Zn3Hg3TeS2Se3 (P31m) by PET-OMAD-S+D3(BJ) (machine-learned potential) -> volume 24.3 Å³ per atom
InAl3N4 (Cmmm) by revPBE -> volume 9.8 Å³ per atom
V3Ta2Si (P63/mmc) by PBEsol -> volume 14.3 Å³ per atom
CuPt-ordered GaInSb2 (R3m) by PBE -> volume 33.3 Å³ per atom
Y4Ni3PtSb4 (P-43m) by SevenNet-l3i5 (machine-learned potential) -> volume 22.1 Å³ per atom
ZrGeSi4N8 (F-43m) by PBEsol -> volume 9.4 Å³ per atom
NbLuO4 (P2/c) by r2SCAN -> volume 11.8 Å³ per atom
Si3CGe2 (P3m1) by PET-OMat-S (machine-learned potential) -> volume 17.7 Å³ per atom
ZrO2 (P42/nmc) by MACE-MPA-0 (machine-learned potential) -> volume 11.8 Å³ per atom [observed: volume 11.13 Å³/atom (diffraction)]
Pd3Pt3Si2Ge (Pm) by r2SCAN -> volume 14.6 Å³ per atom
PtCoGe2 (Pmn21) by MACE-MPA-0 (machine-learned potential) -> volume 15.0 Å³ per atom
GeSn3O8 (Pmmm) by PBE -> volume 11.9 Å³ per atom
In2AlSb3 (Pm) by MACE-MPA-0 (machine-learned potential) -> volume 33.9 Å³ per atom
B1 NaBr by PET-MAD-S 1.6+D3(BJ) (machine-learned potential) -> volume 25.5 Å³ per atom [observed: volume 26.65 Å³/atom (305 K, diffraction)]
Bi-I by MACE-MPA-0 (machine-learned potential) -> volume 37.0 Å³ per atom [observed: volume 35.38 Å³/atom (diffraction)]
CuAl (P4/mmm) by revPBE+D3(BJ) -> volume 12.6 Å³ per atom [observed: CuAl (C2/m): volume 14.03 Å³/atom (diffraction)]
GaMnV2O6 (R3) by PBEsol -> volume 9.9 Å³ per atom
Ta3Hf (Cmmm) by PBEsol -> volume 18.5 Å³ per atom
Ti3ZrN4 (C2/m) by PBEsol -> volume 10.0 Å³ per atom
Sn2Pd2TiZr (P-4m2) by r2SCAN -> volume 20.6 Å³ per atom
fluorite-type CuAl2 by MACE-MPA-0 (machine-learned potential) -> volume 16.2 Å³ per atom [observed: CuAl2 (I4/mcm): volume 14.96 Å³/atom (diffraction)]
orthorhombic MgGeN2 by MACE-MPA-0 (machine-learned potential) -> volume 12.2 Å³ per atom
MgO (Fm-3m) by revTPSS -> volume 9.4 Å³ per atom [observed: volume 9.34 Å³/atom (300 K, diffraction)]
AlInPAs (P3m1) by PET-OMat-S (machine-learned potential) -> volume 24.9 Å³ per atom
CuNaCl2 (P3m1) by PBE+U -> volume 24.7 Å³ per atom
ZnMgO2 (Pmc21) by MACE-MPA-0+D3(BJ) (machine-learned potential) -> volume 12.0 Å³ per atom
Al3Cu2 (P-3m1) by PET-OMAD-S (machine-learned potential) -> volume 14.5 Å³ per atom
rock-salt SnS (Fm-3m) by MACE-MPA-0 (machine-learned potential) -> volume 25.1 Å³ per atom [observed: volume 24.39 Å³/atom (diffraction)]
AlGa2NP2 (P3m1) by PBEsol -> volume 17.2 Å³ per atom
SnGeSi4O12 (C2) by r2SCAN -> volume 13.5 Å³ per atom
WMo2 (Fmmm) by rev-vdW-DF2 -> volume 15.8 Å³ per atom
GaInPAs (R3m) by WC -> volume 24.6 Å³ per atom